First-principles data

- CdO2Rb2 in Ibam: r2SCAN formation energy per atom -1.23 eV per atom
- Nb8STe3 in I4mm: HSE06+D3(BJ) formation energy per atom -0.49 eV per atom
- BaH6Pd in R-3m: PBEsol+SOC formation energy per atom -0.34 eV per atom
- BiKSTe in R3m: PET-OMat-S+D3(BJ) (machine-learned potential) formation energy per atom -0.76 eV per atom
- CrO8Sn2Ti in Immm: SOGGA formation energy per atom -2.06 eV per atom
- CsRbKAt3 in C2/m: PBEsol formation energy per atom -1.46 eV per atom
- Sr2CaSbBr2Cl in P4/mmm: rev-vdW-DF2 formation energy per atom -1.95 eV per atom
- Al4N2PAs in Pmm2: r2SCAN formation energy per atom -0.79 eV per atom
- Br6InLi2Rb in R-3: PBEsol formation energy per atom -1.46 eV per atom
- Ge3Si2Sn5 in Cm: r2SCAN formation energy per atom 0.08 eV per atom
- Ba4AsBr2Cl3 in Imm2: r2SCAN formation energy per atom -2.46 eV per atom
- HgPb6Te7 in I4/mmm: vdW-DF3-opt1 (remark: doubtful: it includes the strain energy of another functional's geometry) formation energy per atom -0.32 eV per atom
- AlAs2Ga3P2 in Pmm2: PET-OMat-S (machine-learned potential) formation energy per atom -0.41 eV per atom
- CaMnSn in P4/nmm: PBEsol (remark: not the ground state) formation energy per atom -0.22 eV per atom
- AlMn3V2 in Cmmm: r2SCAN (remark: doubtful) formation energy per atom -0.33 eV per atom
- CuGe2La2Pd in P-6m2: SevenNet-0 (machine-learned potential) formation energy per atom -0.83 eV per atom
- Ba5SrSSe3Te2 in Cm: r2SCAN formation energy per atom -2.28 eV per atom
- AgSe4Sr2Y in P2/m: MS0 formation energy per atom -1.69 eV per atom
- Co3Mo in Pm-3m: LDA formation energy per atom -0.10 eV per atom; vs measured: Co3Mo (P63/mmc): formation enthalpy -21.2 kJ/mol (298 K, solid-electrolyte emf data)
- CdGa2Se2Te2 in C2: SCAN+rVV10 formation energy per atom -0.50 eV per atom
- Pb6SiSn3 in R3m: r2SCAN formation energy per atom 0.21 eV per atom
- CsH2PdRb in R3m: PBEsol formation energy per atom -0.24 eV per atom
- B2CCaPt2 in I4/mmm: PBEsol formation energy per atom -0.53 eV per atom
- MgSSeSn in C2/m: optB88-vdW formation energy per atom -1.07 eV per atom